DFT results

DFT-PBE predicts that C15 NbCr2 [Fd-3m] (-2% biaxial strain in the (111) plane) has an a of 6.900 Å, a density of 7.972 g/cm³, an avg. NN distance r$_{NN}$ of 2.556 Å, a minimum distance from Nb to its nearest neighbors of 2.824 Å, a d$_{max}$ from Nb to its first coordination shell of 3.067 Å and a relative change in the (111) interplanar spacing of 2.166 %. In experiments on unstrained NbCr2 (Fd-3m), a = 6.99 Å and the density is 7.7 g/cm³. DFT-r2SCAN predicts that a nanosheet of TiBr$_2$ (titanium(II) bromide) has an a of 3.429 Å, a b-axis length of 6.198 Å, an avg. NN distance r$_{NN}$ of 2.599 Å, a height difference Δz between the highest and lowest atoms of 3.791 Å, a minimum distance from Br to its nearest neighbors of 2.576 Å and a d$_{max}$ from Br to its first coordination shell of 2.848 Å. DFT-PBE gives Cr$_4$GaAlC$_2$ [P-6m2] (-1% equibiaxial strain in (0001)) an a of 2.824 Å, a unit-cell edge length c of 12.70 Å, a density of 6.222 g/cm³, an avg. NN distance r$_{NN}$ of 2.130 Å, a minimum distance from Al to its nearest neighbors of 2.665 Å and a d$_{max}$ from Al to its first coordination shell of 2.824 Å. DFT-PBEsol gives Ga4PbSi [R3m] (+2% uniaxial strain along [0001]) an a of 3.868 Å, a unit-cell edge length c of 29.02 Å, a density of 6.811 g/cm³, an avg. NN distance r$_{NN}$ of 2.682 Å, a minimum distance from Si to its nearest neighbors of 2.560 Å and a d$_{max}$ from Si to its first coordination shell of 2.697 Å. DFT-PBE predicts that PbSi$_5$C$_6$ [P3m1] (-1.2% equibiaxial strain in (0001)) has an a of 3.157 Å, a unit-cell edge length c of 15.93 Å, a density of 5.071 g/cm³, an avg. NN distance r$_{NN}$ of 1.908 Å, a minimum distance from Pb to its nearest neighbors of 2.132 Å and a d$_{max}$ from Pb to its first coordination shell of 2.310 Å. DFT-PBEsol predicts that ScInGa$_2$O$_6$ [Cm] has an a of 12.78 Å, a b-axis length of 3.218 Å, a unit-cell edge length c of 6.051 Å, a density of 5.440 g/cm³, an avg. NN distance r$_{NN}$ of 1.927 Å and an angle between the a and c axes of the conventional cell of 104.2 deg. DFT-PBE gives GeSi$_2$O$_6$ [C2] (uniaxial [001] strain of -1.6%) an a of 8.851 Å, a b-axis length of 5.016 Å, a unit-cell edge length c of 5.486 Å, a density of 3.065 g/cm³, an avg. NN distance r$_{NN}$ of 1.644 Å and an average Poisson strain of 0.359 %. DFT-r2SCAN gives Ba2HgH6 [I4/mmm] an a of 4.375 Å, a unit-cell edge length c of 14.13 Å, a density of 5.908 g/cm³ and an avg. NN distance r$_{NN}$ of 2.250 Å. DFT-PBEsol gives Ti$_3$TaAl$_8$ [Imm2] (-1% equibiaxial strain in (010)) an a of 3.890 Å, a b-axis length of 3.970 Å, a unit-cell edge length c of 23.95 Å, a density of 4.852 g/cm³, an avg. NN distance r$_{NN}$ of 2.697 Å and a minimum distance from Ta to its nearest neighbors of 2.720 Å. DFT-PBE gives PtSi$_2$C$_2$Sn [Imm2] (uniaxial [100] strain of +1%) an a of 3.105 Å, a b-axis length of 3.221 Å, a unit-cell edge length c of 17.35 Å, a density of 7.541 g/cm³, an avg. NN distance r$_{NN}$ of 2.015 Å and a minimum distance from Pt to its nearest neighbors of 2.388 Å. DFT-r2SCAN predicts that Ta2W3Ge2Si8 [Fmm2] (+3% biaxial strain in the (001) plane) has an a of 4.747 Å, a b-axis length of 23.73 Å, a unit-cell edge length c of 7.914 Å, a density of 9.563 g/cm³, an avg. NN distance r$_{NN}$ of 2.616 Å and a minimum distance from Ta to its nearest neighbors of 2.654 Å. DFT-PBEsol predicts that Ag2NiSn [Pmmn] (at 10 GPa) has an a of 4.464 Å, a b-axis length of 5.393 Å, a unit-cell edge length c of 5.011 Å, a density of 10.82 g/cm³, an avg. NN distance r$_{NN}$ of 2.667 Å and a minimum distance from Ni to its nearest neighbors of 2.645 Å. DFT-PBEsol predicts that WSnO$_4$ [Pnna] (+2% equibiaxial strain in (100)) has an a of 5.519 Å, a b-axis length of 11.98 Å, a unit-cell edge length c of 5.080 Å, a density of 7.248 g/cm³, an avg. NN distance r$_{NN}$ of 1.920 Å and a minimum distance from Sn to its nearest neighbors of 2.207 Å. Experimentally, WSnO4 (Pnna) has a = 5.627, b = 11.649, c = 4.997 Å (diffraction, on the paper's own axes). DFT-PBE gives PbCdSTe [P4/mmm] (at 2 GPa) an a of 4.350 Å, a unit-cell edge length c of 5.812 Å, a density of 7.235 g/cm³, an avg. NN distance r$_{NN}$ of 2.906 Å, a minimum distance from Cd to its nearest neighbors of 2.906 Å and a d$_{max}$ from Cd to its first coordination shell of 3.076 Å. DFT-PBEsol predicts that MnFeCo [I4mm] has an a of 2.788 Å, a density of 8.497 g/cm³, an avg. NN distance r$_{NN}$ of 2.416 Å, a minimum distance from Co to its nearest neighbors of 2.408 Å and a d$_{max}$ from Co to its first coordination shell of 2.432 Å. DFT-PBEsol gives InGaSb$_2$ [P3m1] an a of 4.452 Å, a unit-cell edge length c of 7.358 Å, a density of 5.628 g/cm³ and an avg. NN distance r$_{NN}$ of 2.698 Å. DFT-PBEsol gives inverse perovskite Ba3PbO [Pm-3m] an a of 5.450 Å, a density of 6.516 g/cm³ and an avg. NN distance r$_{NN}$ of 2.951 Å. Experiment gives it a = 5.459 Å (diffraction). DFT-PBE predicts that LaNdO$_3$ [P3m1] has an a of 3.873 Å, a unit-cell edge length c of 6.155 Å, a density of 6.879 g/cm³ and an avg. NN distance r$_{NN}$ of 2.398 Å. DFT-PBE gives PdNiGeSi [Pmn2$_1$] an a of 3.361 Å, a b-axis length of 5.713 Å, a unit-cell edge length c of 6.028 Å, a density of 7.629 g/cm³ and an avg. NN distance r$_{NN}$ of 2.407 Å. PBE+U predicts that Ba$_2$HfMnO$_6$ [P4/mmm] has an a of 4.141 Å and a unit-cell edge length c of 8.074 Å. DFT (LDA) gives Hg$_2$SeS [P-4m2] an a of 4.213 Å, a unit-cell edge length c of 5.964 Å, a density of 8.034 g/cm³, an avg. NN distance r$_{NN}$ of 2.560 Å, a minimum distance from Hg to its nearest neighbors of 2.538 Å and a d$_{max}$ from Hg to its first coordination shell of 2.625 Å. DFT-PBE gives Zn$_8$S$_7$Se [P3m1] (+1.5% equibiaxial strain in (0001)) an a of 3.929 Å, a unit-cell edge length c of 25.10 Å, a density of 4.090 g/cm³, an avg. NN distance r$_{NN}$ of 2.367 Å, a minimum distance from Zn to its nearest neighbors of 2.352 Å and a d$_{max}$ from Zn to its first coordination shell of 2.478 Å. DFT-r2SCAN predicts that Ga3N2As [P3m1] (+1% biaxial strain in the (0001) plane) has an a of 3.473 Å, a unit-cell edge length c of 8.613 Å, a density of 5.759 g/cm³, an avg. NN distance r$_{NN}$ of 2.033 Å, a minimum distance from N to its nearest neighbors of 1.946 Å and a d$_{max}$ from N to its first coordination shell of 2.081 Å. DFT-PBE gives SrSnHfZrO$_6$ [R3m] an a of 5.896 Å, a unit-cell edge length c of 14.67 Å, a density of 6.452 g/cm³ and an avg. NN distance r$_{NN}$ of 2.130 Å. DFT-PBE gives NiCr$_2$Sn$_2$ [Pnma] an a of 7.513 Å, a b-axis length of 5.382 Å and a unit-cell edge length c of 8.454 Å. DFT-PBE predicts that Pt$_3$Cu [Pmmm] has an a of 2.764 Å, a b-axis length of 3.907 Å, a unit-cell edge length c of 5.483 Å, a density of 18.19 g/cm³ and an avg. NN distance r$_{NN}$ of 2.709 Å. DFT-PBE gives Ni$_3$Cu$_3$Sn$_2$ [R-3m] an a of 4.272 Å, a unit-cell edge length c of 20.97 Å, a density of 9.083 g/cm³ and an avg. NN distance r$_{NN}$ of 2.559 Å. PBE+D3(BJ) predicts that Sb$_2$Se$_2$Te [R3m] (+2% equibiaxial strain in (0001)) has an a of 4.189 Å, a unit-cell edge length c of 27.98 Å, a density of 6.199 g/cm³, an avg. NN distance r$_{NN}$ of 2.927 Å, a minimum distance from Te to its nearest neighbors of 2.982 Å and a d$_{max}$ from Te to its first coordination shell of 2.982 Å. Experiment gives unstrained Sb2Se2Te (R3m) a = 4.112, c = 29.495 Å (diffraction). DFT-PBEsol gives Pd2Co3 [R-3m] (-0.8% biaxial strain in the (001) plane) an a of 2.588 Å, a unit-cell edge length c of 31.45 Å, a density of 10.64 g/cm³, an avg. NN distance r$_{NN}$ of 2.512 Å, a minimum distance from Co to its nearest neighbors of 2.397 Å and a d$_{max}$ from Co to its first coordination shell of 2.636 Å. DFT-r2SCAN gives Re$_3$B [Cmcm] an a of 2.898 Å, a b-axis length of 9.353 Å, a unit-cell edge length c of 7.289 Å, a density of 19.15 g/cm³, an avg. NN distance r$_{NN}$ of 2.228 Å and a minimum distance from Re to its nearest neighbors of 2.213 Å. When it is measured, a = 2.89, b = 9.313, c = 7.258 Å (diffraction, on the paper's own axes) and the density is 19.4 g/cm³. DFT-r2SCAN gives RhBi2 [P21/c] an a of 6.955 Å, a b-axis length of 6.867 Å, a unit-cell edge length c of 7.009 Å, a density of 11.60 g/cm³, an avg. NN distance r$_{NN}$ of 2.717 Å and an angle between the a and c axes of the conventional cell of 117.0 deg. Experimentally, RhBi2 (P21/c) has a = 6.924, b = 6.795, c = 6.959 Å (monoclinic alpha phase, single crystal, single-crystal X-ray diffraction, on the paper's own axes) and a density of 12.06 g/cm³ (α, powder, 293 K, annealed at 250 C, immersion in CCl4). DFT-PBEsol gives Li$_2$CaSiO$_4$ (lithium calcium orthosilicate) [P3$_1$21] (uniaxial [0001] strain of -1.2%) an a of 4.949 Å, a unit-cell edge length c of 11.94 Å, a density of 2.872 g/cm³, an avg. NN distance r$_{NN}$ of 1.796 Å, a minimum distance from Li to its nearest neighbors of 1.875 Å and a d$_{max}$ from Li to its first coordination shell of 1.972 Å.